MgBr₂ (P3̄m1, #164) was studied in r2SCAN+rVV10, where its barrier height for layer gliding equals 0.96 meV Å⁻² and its interlayer slip barrier (harder-to-shear interface if there are two) equals 0.96 meV Å⁻².
ordered UGe₁.₅Si₁.₅ (Pmmm, #47) was studied in DFT-r2SCAN, where its volumetric mass density equals 9.18 g/cm^3, its formation energy ΔE_cp relative to the most competing phases equals 38 meV per atom, its cohesion energy equals 4.85 eV per atom and its N(E_F) equals 0.60 per eV per atom.
TiWNi₆ (P4/mmm, #123) was studied in DFT-r2SCAN, where its bulk modulus K equals 238 GPa.
Within r2SCANh, spinel ZnIn₂O₄ (Fd3̄m, #227) is found to have an E_f of -1.77 eV per atom.
Dy3Au3P4 (I-43d) was studied in DFT-r2SCAN (remark: 4f moments left out), where its total magnetic moment per atom equals 0.00 μ_B/atom.
The (210) surface of BiMg2O4 (Fd-3m) was studied in DFT-r2SCAN, where its surface energy per unit area equals 1.06 J/m².
Within r2SCAN+rVV10, the (010) facet of MgRuO₄ (P2/c, #13) is found to have a semi-local DFT electron affinity (EA) of 6.26 eV and a semilocal IP of 6.49 eV.
Within the study of doping limits (r2SCAN+rVV10, against HSE06's band edges), BaIn4Te7 (Pmn21) is found to have an E_C − E_F at the n-type doping limit of 0.445 eV.
Within DFT-r2SCAN, LiSbTeO6 (P-31c) is found to have a cell volume per atom of 12.2 Å³/atom.
Within DFT-r2SCAN, CoTi₄Se₈ (C2/m, #12) is found to have an E_f of -1.20 eV per atom.
Within DFT-r2SCAN, Ba₂PbOsO₆ (C2/m, #12) is found to have an E_f of -2.01 eV per atom.
Na2HfSe3 (C2/m) was studied in r2SCAN+rVV10, where its total magnetic moment per atom equals 0.00 μ_B/atom.
CoMn2Ti2S8 (C2/m) was studied in DFT-r2SCAN, where its volumetric mass density equals 3.79 g/cm^3, its formation energy ΔE_cp relative to the most competing phases equals 60 meV per atom, its cohesion energy equals 4.48 eV per atom and its N(E_F) equals 0.25 per eV per atom.
Within DFT-HSE06, MnN (R3m, #160) is found to have a maximum local magnetic moment of 3.31 Bohr magnetons, a net magnetization of 0.00 T and an energy of the lowest non-ferromagnetic order relative to the ferromagnetic state of -58 meV per magnetic atom. In experiments on MnN (theta-MnN, tetragonally distorted NaCl type, I4/mmm), the ordered moment is 3.3 μB (for Mn, 300 K, neutron powder diffraction).
Within DFT-r2SCAN, La₄N (Pm3̄m, #221) is found to have a volumetric mass density of 6.52 g/cm^3, a cohesion energy of 4.64 eV per atom and a N(E_F) of 0.838 per eV per atom.
Within DFT-r2SCAN, BaRuB (P4/nmm, #129) (remark: the magnetic order is undecided) is found to have a maximum local magnetic moment of 0.10 Bohr magnetons and a net magnetization of 0.11 T.